Within a learned potential, quasi-harmonic to first order, on a structure that the potential relaxed and DFT didn't, Ce4Rh3 [I-43d] is found to have a linear thermal expansion coefficient αc at 300 K calculated with a machine learning interatomic potential of 9.2 ppm/°C.
CClEr [No. 12] was studied in r2SCAN, where its E_form equals -1.5 eV atom⁻¹.
TaO2F [Cc] was studied in HSE06, where its calculated minimum vertical gap between the valence and conduction bands equals 4.32 eV. In experiments on TaO2F (perovskite-type with empty A site, Pm-3m), the band gap is 4.1 eV (powder, diffuse reflectance).
AlIr₂Mg [No. 225] was studied in r2SCAN, where its mass density equals 13.02 g/cm3, its cohesive energy per atom equals 5.65 eV atom⁻¹ and its DOS at the Fermi level equals 0.235 per eV per atom.
As₄BaPd₄ [No. 87] (element: Ba) was studied in PBEsol, harmonic, where its PBEsol frequency of the lowest zone-center optical mode (imaginary given as negative) equals 51 cm^-1, its GGA-PBEsol frequency of the top Gamma-point phonon excluding the LO shift equals 279 cm^-1, its lowest cell-doubling zone-boundary phonon frequency from PBEsol (imaginary frequencies given as negative) equals -14 cm^-1, its PBEsol minimum phonon frequency ω_min (negative if imaginary, otherwise set to 0) equals -14 cm^-1 and its highest phonon frequency calculated with PBEsol equals 281 cm^-1.
Within HSE06, B₆CaHg₂O₁₂ [No. 5] is found to have a high-frequency dielectric constant of 2.77.
CsIO₃ [No. 31] (carriers: both) was studied in a calculation of masses (PBEsol's bands fitted to HSE06's, with spin-orbit coupling), where its valence band complexity factor Nv*K* from HSE06 equals 1, its assured valence-band Fermi surface complexity factor Nv*K* from HSE06 equals 1 and its smallest HSE06 direct gap between the top two valence bands near the band edge equals 0.86 eV.
Within an independent-particle absorption spectrum (r²SCAN+rVV10, shifted to HSE06's gap), HfK₃NaTe₄ [No. 62] is found to have a birefringence at a wavelength of 589 nm of 0.037, a refractive index at a wavelength of 589 nm of 2.37 and a calculated energy of the absorption threshold above the fundamental gap of 0.02 eV.
PbS₄Sr₃ [No. 139] was studied in HSE06, where its calculated minimum vertical gap between the valence and conduction bands equals 2.21 eV and its calculated band gap with SOC equals 1.35 eV.
K₇PSr₂ [No. 164] was studied in r2SCAN, where its ratio of the second-largest to the largest principal plasma energy equals 1.
Within Boltzmann equation in PET-MAD, on a structure that the potential relaxed and DFT didn't, CrMgO₄ [No. 63] (temperature: 300) is found to have a direction-averaged lattice thermal conductivity at 300 K from the phonon BTE with a machine-learning interatomic potential of 8.20 W/m-K, a MLIP-BTE lattice thermal conductivity κL in the best-conducting direction at 300 K of 11.42 W/m-K, a smallest principal value of the MLIP-based BTE lattice thermal conductivity tensor at 300 K of 6.11 W/m-K, a ratio of maximum to minimum directional lattice thermal conductivity at 300 K from the Boltzmann transport equation with a machine learning interatomic potential of 1.87, a mean lattice contribution to the thermal conductivity at 300 K with all elements monoisotopic (Boltzmann equation, machine-learnt potential) of 8.28 W/m-K and a mean frequency-normalised phonon linewidth at 300 K from MLIP-based Boltzmann transport of 1.7 %.
Hg₂Mo₂O₇ [No. 2] was studied in r²SCAN with independent particles and HSE06's gap, at long wavelengths, where its IPA birefringence Δn(0) in the static limit equals 0.300 and its long-wavelength refractive index (IPA) equals 2.21.